We ran HSE on ordered Mg₀.₇₅Hg₀.₂₅Te₂ (space group R-3) and found that its computed Eg is 0.56 eV.
When As₂Te₃ (space group P-31c) is calculated with HSE, the computed Eg is 0.63 eV. Experimentally, As2Te3 (monoclinic, C2/m) has a band gap of 1.0 eV (0 K).
When NaCaSbO₄ (space group P2₁/c) is calculated with HSE, the computed Eg is 4.60 eV.
When Os₂SiS₃ (space group P-1) is calculated with HSE, the computed Eg is 0.42 eV.
When LiMg₁₄InSeS₁₅ (space group Amm2) is calculated with HSE, the computed Eg is 2.83 eV.
We ran HSE on RhTaO₄ (space group I4₁md) and found that its computed Eg is 2.75 eV.
We ran r²SCAN on Sr₂ThGe₄O₁₂ (space group P4/nbm) and found that its computed Eg is 4.12 eV.
When K2GeSe3 (space group P21/c) is calculated with HSE, the computed Eg is 2.67 eV.
When Li₂Sc₃Ti₄N₉ (space group C2/m) is calculated with HSE, the computed Eg is 1.01 eV.
When PtZnAl4As4 (space group I-4) is calculated with r²SCAN, the computed Eg is 1.11 eV.
We ran HSE on ordered Rb₀.₅K₀.₅LiO (space group Pcca) and found that its computed Eg is 4.13 eV.
When SnI₄ (space group Pa-3) is calculated with HSE06+D3, the computed Eg is 2.77 eV. Measurements on SnI4 (Pa-3) find an optical gap of 2.6 eV (film, UV-vis absorption).
We ran HSE06 with spin-orbit coupling on BiTeS (space group C2/m) and found that its computed Eg is 0.00 eV.
We ran r²SCAN on Y₆Zr₂₁C₂₆ (space group Fm-3m) and found that its computed Eg is 0.00 eV.
When Ba₁₆OSe₁₅ (space group Im-3m) is calculated with HSE, the computed Eg is 2.78 eV.
When SrNiO₃ (space group Pnma) is calculated with HSE, the computed Eg is 3.23 eV.